Calculated properties

* Y$_6$TeO$_{12}$ [R$\bar{3}$, No. 148], (0001) surface, outermost layer 3 O, subsurface 3 O and 3 Y: r2SCAN meta-GGA calculated gap at face 3.44 eV
* ordered Si$_{0.5}$Ge$_{0.5}$ [F$\bar{4}$3m, No. 216], interstitial vanadium diffusion, ordered zinc-blende, doubly positive, unpaired electrons: 3: r2SCAN meta-GGA migration barrier (in all three dimensions) 1.45 eV
* Ba$_3$V$_{1.5}$P$_{0.5}$O$_8$ [R$\bar{3}$m, No. 166], randomly mixed alloy: r2SCAN meta-GGA mixing energy 1.1 meV/atom, interaction parameter 0.039 eV per shared site, density 5.17 g/cm³, volume above Vegard's law 0.0 %
* As$_2$Te$_2$Se [R$\bar{3}$m, No. 166], (0001) surface, outermost layer Te, subsurface As, from the bulk band edges: r2SCAN+rVV10 electron affinity 4.2 eV
* Cu$_2$MoO$_4$(SeO$_3$) [P2$_1$/c, No. 14]: r2SCAN+rVV10 layer thickness between outermost nuclei 9.32 Å, layer spacing in the crystal 7.79 Å, shortest contact between layers 2.64 Å
* Ba$_8$V$_7$O$_{22}$ [C2/m, No. 12], neutral vanadium vacancy defect (Va$_\text{V}$), 4i, frac. coords. 0.05 0 0.13, μ_V at the V-rich limit: r2SCAN+U change of net moment -5 μB
* ordered GaSb$_{0.5}$P$_{0.5}$ [I$\bar{4}$2d, No. 122], iron at the gallium position (Fe$_\text{Ga}$), under the most favorable growth conditions for the defect: r2SCAN with HSE06 band edges formation energy with Fermi level at valence band top (charge +1) 1.49 eV, formation energy with Fermi level at valence band top (charge 0) 1.33 eV, formation energy with Fermi level at valence band top (charge -1) 1.88 eV, formation energy with Fermi level at valence band top (charge -2) 3.19 eV, formation energy with Fermi level at valence band top (charge -3) 5.45 eV
* YNi$_2$ [Fd$\bar{3}$m, No. 227], (100) surface, outermost layer a half layer of Y, subsurface 2 Ni: r2SCAN meta-GGA outer atoms move out from slab middle (Y) -0.14 Å
* ZnBe$_2$Se$_3$ [Cc, No. 9]: r2SCAN meta-GGA nearest neighbours (Be–Se) 2.22 Å, nearest neighbours (Zn–Se) 2.42 Å
* YZr$_4$O$_9$ [P1, No. 1], (10$\bar{1}$) surface, outermost layer 2 O, subsurface 2 O and Zr, from the bulk band edges: HSE06 hybrid DFT electron affinity 2.7 eV
* HfSe$_3$ [Cmcm, No. 63], (110) surface, outermost layer Se, subsurface Se and Hf: r2SCAN+rVV10 tensile surface stress averaged over directions 0.2 N/m
* Zr$_3$ZnIn$_2$ [P4/mmm, No. 123], (100) surface, outermost layer 3 Zr, subsurface ZnIn$_2$ and, on the other side, outermost layer ZnIn$_2$, subsurface 3 Zr: r2SCAN meta-GGA mean surface energy 1.72 J/m², mean tensile surface stress averaged over directions 1.2 N/m
* Cd3ZnTe4 [I-42m], Fe on Zn's site, in the growth that favours it most: r2SCAN+rVV10 with HSE06 band edges formation energy with Fermi level at valence band top (charge +1) -0.06 eV, formation energy with Fermi level at valence band top (charge 0) 0.39 eV, formation energy with Fermi level at valence band top (charge -1) 2.04 eV
* Zr$_2$N$_2$Se [P6$_3$/mmc, No. 194], zirconium interstitial (Zr$_\text{i}$), under the most favorable growth conditions for the defect: r2SCAN with HSE06 band edges (remark: further charges may be stable) formation energy with Fermi level in mid gap 3.72 eV
* Si$_2$(CN$_2$)N$_2$ [Aea2, No. 41], tungsten interstitial (W$_\text{i}$): HSE06 hybrid DFT zero phonon line (electron capture at charge +1) 3.86 eV, relaxation energy (electron capture at charge +1) 1.32 eV, mean phonon energy (electron capture at charge +1) 63 meV, lower bound on the Huang Rhys factor (electron capture at charge +1) 21.1, classical barrier to nonradiative capture (electron capture at charge +1) 1.22 eV, emission peak if radiative (electron capture at charge +1) 2.54 eV
* EuMgSi [Pnma, No. 62], neutral silicon vacancy defect (Vac$_\text{Si}$), at the Si-rich extreme: r2SCAN meta-GGA unrelaxed formation energy 2.29 eV, change of net moment 2 μB
* Sr$_2$ZnN$_2$ [I4/mmm, No. 139], nitrogen interstitial (N$_\text{i}$): HSE06 hybrid DFT transition level above valence band (+1/0) 0.62 eV, transition level below conduction band (+1/0) 1.05 eV, transition level above valence band (0/-1) 1.25 eV, transition level below conduction band (0/-1) 0.42 eV
* ordered Mg$_{0.5}$Cd$_{0.5}$Se [P3m1, No. 156], fluorine at the selenium position (F$_\text{Se}$), 1b position, (x, y, z) = (1/3, 2/3, 0.11), growth chemical potentials giving the defect its lowest E$_{form}$: r2SCAN+rVV10 with HSE06 band edges (remark: further charges may be stable) formation energy with Fermi level at valence band top (charge +1) 0.26 eV, formation energy with Fermi level at valence band top (charge -1) 4.24 eV
* PbIBr [Pnma, No. 62], tellurium at the iodine position (Te$_\text{I}$), under the most favorable growth conditions for the defect: r2SCAN+rVV10 with HSE06 band edges (remark: further charges may be stable) formation energy with Fermi level at valence band top (charge +3) -1.44 eV, formation energy with Fermi level at valence band top (charge +2) -0.12 eV, formation energy with Fermi level at valence band top (charge +1) 0.45 eV, formation energy with Fermi level at valence band top (charge 0) 1.36 eV, formation energy with Fermi level at valence band top (charge -1) 2.48 eV
* monoclinic As$_2$Se$_3$, nickel interstitial (Ni$_\text{i}$): HSE06 hybrid DFT (remark: further charges may be stable) transition level above valence band (+2/+1) 0.53 eV, transition level below conduction band (+2/+1) 1.54 eV, transition level above valence band (+1/0) 1.37 eV, transition level below conduction band (+1/0) 0.70 eV
* Sc6Se2S3 [C2/m], (001) surface, ending in half a plane of Se over 3 Sc: r2SCAN meta-GGA work function 4.4 eV
* tetragonal Rh₂DyGe₂ [No. 139], (101) slab, half a plane of Dy termination above Rh: r2SCAN meta-GGA tensile surface stress averaged over directions 0.1 N/m
* h-ZrRuAs: r2SCAN meta-GGA calculated band gap 0.0 eV; vs observed: band gap 0 eV (a metal, no gap)
* LaZnPO [P4/nmm, No. 129], nitrogen at the oxygen position (N$_\text{O}$): DD-RSH-CAM transition level above valence band (0/-1) 0.02 eV, transition level below conduction band (0/-1) 1.72 eV
* rhombohedral YOF [R-3m], (01-12) surface, ending in OF over Y, from the bulk band edges: HSE06 hybrid DFT electron affinity 0.9 eV
* α-Ta$_2$C [P$\bar{3}$m1, No. 164], (10$\bar{1}$0) surface, outermost layer Ta, subsurface C: r2SCAN meta-GGA tensile surface stress averaged over directions 2.9 N/m
* Ti5Sn3 [P63/mcm], (0001) surface, ending in Ti3Sn3 over 2 Ti and, on the other side, ending in 2 Ti over Ti3Sn3: r2SCAN meta-GGA mean surface energy 1.60 J/m², mean tensile surface stress averaged over directions 1.5 N/m
* Mg$_2$ZnS$_3$ [Cc, No. 9], zinc on the sulfur site (Zn$_\text{S}$), site 4a: 0.38 0.08 0.13: HSE06 hybrid DFT (remark: further charges may be stable) transition level above valence band (0/-1) 3.60 eV, transition level below conduction band (0/-1) 0.50 eV
* YAuIn [P$\bar{6}$2m, No. 189], (10$\bar{1}$0) surface, outermost layer YAuIn, subsurface In and, on the other side, outermost layer In, subsurface Au: r2SCAN meta-GGA mean surface energy 1.32 J/m², mean tensile surface stress averaged over directions 1.3 N/m
* CdHfCl6 [P-31c]: r2SCAN+rVV10 layer electron affinity 4.10 eV, layer thickness between outermost nuclei 2.87 Å, layer strain when freed 0.3 %, layer spacing in the crystal 5.84 Å, shortest contact between layers 3.64 Å
* AgCuHgGeS$_4$ [I$\bar{4}$, No. 82], hydrogen interstitial (H$_\text{i}$), under the most favorable growth conditions for the defect: r2SCAN with HSE06 band edges formation energy with Fermi level in mid gap 1.05 eV
* diamond-cubic Ge, zinc interstitial (Zn$_\text{i}$), under the most favorable growth conditions for the defect: r2SCAN with HSE06 band edges formation energy with Fermi level in mid gap 2.69 eV